Crystal  Space group  measured  Method  Remark  Highest zone-center phonon [cm⁻¹]
Be<sub>4</sub>CdTe<sub>5</sub>  I-4m2, #119  -  PBEsol  without LO-TO splitting  516
FH<sub>4</sub>Na<sub>5</sub>  C2/m, #12  -  PET-MAD-S 1.6 (machine-learned potential)  without LO-TO splitting  888
Sc4Pd2AgIn  R-3m, #166  -  PBEsol  without LO-TO splitting  223
ordered In<sub>0.5</sub>Al<sub>0.5</sub>Se  P-1, #2  -  r2SCAN  without LO-TO splitting  423
NbRu<sub>4</sub>Y<sub>3</sub>  P4/mmm, #123  -  PBEsol  without LO-TO splitting  257
CdHg4Te5  I-4m2  Hg0.8Cd0.2Te (alloy, F-43m): highest zone-centre phonon = 152 cm⁻¹ (film, 300 K, far-infrared reflectivity)  PET-OMAD-S+D3(BJ) (machine-learned potential)  without LO-TO splitting  157
AgGaInLa  F-43m, #216  -  MACE-MPA-0 (machine-learned potential)  without LO-TO splitting  125
LaGa2Si2  P-3m1  -  PET-OMAD-S (machine-learned potential)  without LO-TO splitting  302